Computed values

## CoCuLaP$_2$ (100) [I$\bar{4}$m2], 3.9 Å film
HSEsol results
computed band-gap energy: 0.00 eV

## AlScYMg (110) [F$\bar{4}$3m], 7.5 Å film
HSE06 results
computed band-gap energy: 0.00 eV

## Al$_4$GaP$_4$As [Cm]
HSE06 results
computed band-gap energy: 2.19 eV

## Sc$_4$ZnC$_2$Bi [P$\bar{6}$m2]
r²SCAN+rVV10 results
computed band-gap energy: 0.00 eV

## BiCdBaF (100) [P4/nmm], 9.3 Å film
GAM results
computed band-gap energy: 0.21 eV

## Sr2CeO4 [Pbam], (100) surface, 9.1 Å film
PBEsol results
computed band-gap energy: 2.02 eV

## In$_2$Ge (110) [Fm$\bar{3}$m], 11.9 Å film
r2SCAN results
computed band-gap energy: 0.00 eV

## Co2Al3 [R-3m]
r2SCAN results
computed band-gap energy: 0.00 eV

## HgZnO2 [I-42d], (110) surface, 8.8 Å film
PBEsol results
computed band-gap energy: 1.17 eV

## Zr2MoAu [P4/mmm], (110) surface, 4.8 Å film
SCAN+rVV10 results
computed band-gap energy: 0.00 eV

## SrCu3, (11-20) film, about 10 Å thick
HSE06 results
computed band-gap energy: 0.00 eV

## ordered ZrSb$_{0.5}$P$_{0.5}$ [P6$_3$/mmc]
BEEF-vdW results
computed band-gap energy: 0.00 eV

## ZnBa$_2$ (110) [I4/mmm], 8.6 Å film
PBEsol results
computed band-gap energy: 0.00 eV

## Y5NiAu4 [P4/mmm], (101) surface, 3.4 Å film
HSE06 results
computed band-gap energy: 0.00 eV

## FeCuSb (11$\bar{2}$0) [R3m], 6.1 Å film
PBEsol results
computed band-gap energy: 0.00 eV

## KHBr$_2$ [P6$_3$/mmc]
HSE06 results
computed band-gap energy: 5.60 eV

## Cu$_2$GeSSe$_2$ [Cmc2$_1$]
HSEsol+SOC results
computed band-gap energy: 1.03 eV

## Zn$_4$MgS$_3$Te$_2$ [R3m]
SCAN results
computed band-gap energy: 0.74 eV

## Au$_2$RbPSe$_4$ [I222]
HSE06 results
computed band-gap energy: 2.23 eV

## AlIn$_5$P$_4$Sb$_2$ [Cm]
evGW0@r²SCAN results
computed band-gap energy: 0.52 eV

## elemental ruthenium [R$\bar{3}$m]
HISS results
computed band-gap energy: 0.00 eV
experiment: Ru (P63/mmc): band gap 0 eV (a metal, no gap)

## Co$_2$Ge$_3$ (010) [C2/c], 4.9 Å film
r²SCAN+rVV10 results
computed band-gap energy: 0.00 eV

## NiSc$_2$Li [P4/mmm]
GAM results
computed band-gap energy: 0.00 eV

## tetragonal perovskite NbSrO$_3$ [I4/mcm]
PBEsol results
computed band-gap energy: 0.00 eV